Simulation summary

* titanium dioxide (#227): LAK mean atomic volume 24.9 Å^3/atom [expt.: TiO2 (P42/mnm): volume 10.39 Å³/atom (diffraction)]
* ordered Ta₃Sn₀.₅Ge₀.₅ (#200): PET-OMat-S (machine-learned potential) (remark: without LO-TO splitting) top zone-centre optical mode 209 1/cm
* BaSeS (Cc): GLLB-SC calculated minimum direct band gap 2.147 eV
* ordered Ge₀.₃₇₅Si₀.₆₂₅ (#35): DFT-PBEsol mean atomic volume 21.1 Å^3/atom
* FeScCl₆, free-standing 2D crystal, in-plane strain: -1%, biaxial: DFT-PBE calculated electronic band gap 0.81 eV
* bismuth manganite (#99), at 6 GPa: SevenNet-0 (machine-learned potential) (remark: doubtful: it relaxed to a cell whose proportions differ from the given one's by over 8%) mean atomic volume 12.3 Å^3/atom
* tin dioxide (#152): GW (G0W0@PBE) calculated minimum direct band gap 2.932 eV [expt.: SnO2 (P42/mnm): band gap 3.6 eV (300 K, optical)]
* V₃NiAg₂O₈ (#166): PBE+U unit cell dimension a 6.101 angstrom, lattice parameter c 15.68 angstrom
* CoTmRbF₆ (#74): PBE+U mean atomic volume 18.9 Å^3/atom
* cubic perovskite cesium cadmium fluoride: DFT (LDA) calculated electronic band gap 2.96 eV
* WTi (#65), biaxial ε∥ = +1.6%, (010) plane: DFT-PBE lowest zone-center optical phonon frequency (negative if imaginary) 140.9 1/cm
* BeCdSSe (#25): mBJ hole effective mass (harmonic mean over directions) 0.535 m₀